SrO in Pm-3m, at 15 GPa | LDA | volume: 12.6 Å3/atom; vs observed: SrO (Fm-3m) at ambient pressure: volume 17.18 Å³/atom (diffraction)
rhombohedral RuAuF6 in R-3m | HISS | magnetic moment: 0.38 μB/atom
Ti2RhNi8 in C2/m | PBEsol | density of electronic states g(E) within roughly 0.4 eV on either side of the Fermi level: 1.172 states/eV per atom
rhombohedral CaIn2SnO6 in R-3 | SevenNet-0 (machine-learned potential) | volume: 14.9 Å3/atom
monoclinic RuAgCu2 in P2/m | r²SCAN | unit-cell edge length a: 4.702 Å | b lattice parameter: 2.545 Å | c-axis lattice parameter: 4.932 Å | density ρ: 10.24 g cm⁻³ | mean nearest-neighbor separation: 2.545 Å | conventional-cell β: 112.6 °
AgSnAs in C2 | PBEsol | volume: 23.6 Å3/atom
rhombohedral In3GaSe3S in R3m, shear strain of +2.4% between the [11-20] and [0001] directions | r2SCAN+D3(BJ) | reciprocal of the direction-averaged inverse hole effective mass: 0.266 m_0 | E(ε) − E(0): 0.443 meV per atom | shear stress component: 0.225 GPa
cubic TiMnCo4 in F-43m, (001) in-plane biaxial strain of +1.5% | PBEsol+DMFT | maximum long-time d-shell magnetic moment in the paramagnetic phase: 3.582 Bohr magnetons | maximum equal-time d-shell moment: 3.732 Bohr magnetons
tetragonal KNaMnH6 in P4/nmm | rMGGAC | maximum spin magnetic moment on a single atom: 3.106 Bohr magnetons
orthorhombic IrMoO5 in Amm2 | PBEsol | formation enthalpy: -1.37 eV/atom
hexagonal TiC in P-6m2 | GFN1-xTB (tight binding) (remark: doubtful: the cell is unstable against strain in DFT) | modulus of rigidity (Hill average): 76.59 GPa | E_VRH: 205.2 GPa | polycrystalline Poisson's ratio ν (Hill average): 0.339; vs observed: TiC (Fm-3m): Young's modulus 430 GPa (298 K), Poisson's ratio 0.19 (bulk value); TiC (cubic, Fm-3m): shear modulus 182 GPa (293 K, polycrystal average from single-crystal data)
trigonal MoRuIrO6 in P3m1, (0001) biaxial strain, ε∥ = -3.6%, ε⊥ = 0 | PBEsol | mean nearest-neighbor separation: 2.042 Å | shortest Mo–neighbor distance in the first coordination shell: 2.050 Å | longest Mo–X distance (X = first-shell neighbor): 2.115 Å
rhombohedral CdIn2SiO6 in R3, R3 site ordering, fraction of unlike pairs = 65% | r²SCAN | volume: 11.1 Å3/atom
CsCl-type MgO, under an applied pressure of 12 GPa | r²SCAN | volume: 8.4 Å3/atom; vs observed: MgO (Fm-3m) at ambient pressure: volume 9.34 Å³/atom (300 K, diffraction)
trigonal AlGaN2 in P-3m1 | r²SCAN | modulus of rigidity (Hill average): 194.2 GPa | E_VRH: 466.6 GPa | elastic tensor component C11: 572.2 GPa | elastic tensor component C12: 129.6 GPa | elastic tensor component C13: 75.66 GPa
tetragonal TaW4Mo4 in I4/mmm | HSE06 | formation enthalpy: -0.08 eV/atom
hexagonal AlB2 in P6/mmm | HSE12s | density of electronic states g(E) within roughly 0.2 eV on either side of the Fermi level: 0.107 states/eV per atom
Zr4AlN5 in R-3m | r²SCAN | formation enthalpy: -1.78 eV/atom
SnGe2O6 in P-31m | rigid-ion Morse (force field) | elastic tensor component C44: 136.3 GPa | polycrystalline Poisson's ratio ν (Hill average): 0.259 | polycrystalline longitudinal sound velocity: 8.057 km s⁻¹ | polycrystalline transverse sound velocity: 4.595 km s⁻¹ | θD from the mean sound velocity: 699.6 K
monoclinic C6H6IP in P21/m | HSE06+D3 | density ρ: 1.988 g cm⁻³ | mean nearest-neighbor separation: 1.247 Å | unit-cell edge length a: 7.128 Å | b lattice parameter: 7.040 Å | c-axis lattice parameter: 7.877 Å | conventional-cell β: 93.99 °
monoclinic Si5Ge3Sn2 in Cm, +1.5% [001] uniaxial strain | SevenNet-0 (machine-learned potential) | E(ε) − E(0): 0.977 meV per atom | σ (uniaxial, tension positive): 0.931 GPa
cubic CrCu3 in Pm-3m | WC (remark: not the ground state) | magnetic moment: 1.02 μB/atom
BaIrSiO6 in P312, on the lattice of BaIrGeO6 | r²SCAN | magnetic moment: 0.32 μB/atom
monoclinic NS3F in Pc | HSE06+D3 | density ρ: 2.033 g cm⁻³ | mean nearest-neighbor separation: 1.659 Å | unit-cell edge length a: 5.365 Å | b lattice parameter: 6.345 Å | c-axis lattice parameter: 7.802 Å | conventional-cell β: 127.4 °